{"formula": "antiferrodistortive TiSrO3", "xc": "DFT-PBEsol", "volume [Å³/atom]": 12, "expt.": "volume 11.84 Å³/atom (diffraction)"}
{"formula": "Ge6SeTe5", "sg": "No. 8", "case": "biaxially strained by +2% in the (001) plane", "xc": "SCAN", "mean electron effective mass [m_e]": 0.21}
{"formula": "AlGaLi2Ge2", "sg": "No. 160", "xc": "DFT-PBE", "lattice constant a [Å]": 4.273, "lattice constant c [Å]": 20.91, "density [g/cm³]": 3.856, "mean distance to the nearest neighbour [Å]": 2.608}
{"formula": "Nb2W2SeTe7", "sg": "No. 156", "xc": "rev-vdW-DF2", "volume [Å³/atom]": 25}
{"formula": "TaCrC2", "sg": "No. 166", "case": "(0001)-layered antiferromagnetic order", "xc": "DFT-PBE", "density of states within about 0.4 eV of the Fermi level [states/eV per atom]": 0.415, "largest spin moment on one atom [μB]": 2.340, "energy relative to the ferromagnetic start [meV per Cr atom]": 13.95}
{"formula": "3C-SiC", "sg": "No. 216", "case": "ε_biax = +3% in the (111) plane, all other strains zero", "xc": "PET-OMAD-S (machine-learned potential)", "energy relative to the unstrained cell [meV/atom]": 31.21, "mean in-plane stress, positive in tension [GPa]": 15.11}
{"formula": "NiPtCoFe", "sg": "No. 47", "case": "-1.5% axial strain in the [010] direction", "xc": "DFT-PBEsol", "remark": "doubtful: the k-mesh, or the interpolation on it, may be too coarse", "density of states within about 0.2 eV of the Fermi level [states/eV per atom]": 0.732, "mean Fermi velocity [10⁵ m/s]": 3.639, "spin polarisation near the Fermi level [%]": -38.71}
{"formula": "Sn2Cu2AgPd3", "sg": "No. 6", "case": "biaxially strained by +1.6% in the (001) plane", "xc": "DFT-PBE", "density of states within about 0.2 eV of the Fermi level [states/eV per atom]": 0.396, "energy relative to the unstrained cell [meV/atom]": 3.485, "mean in-plane stress, positive in tension [GPa]": 2.139}
{"formula": "Li2Ni2TiO5", "sg": "C2", "xc": "PBE+U", "volume [Å³/atom]": 9}
{"formula": "V3Au2S6Te", "sg": "No. 189", "xc": "DFT-r2SCAN", "formation energy [eV/atom]": -0.8}
{"formula": "Pt3RhO8", "sg": "No. 10", "xc": "DFT-r2SCAN", "net magnetic moment [μB/atom]": 0.1}
{"formula": "BiSbTe3", "case": "two-dimensional structure, +1% in-plane biaxial strain", "xc": "vdW-DF-cx", "remark": "doubtful", "electron affinity [eV]": 4.5}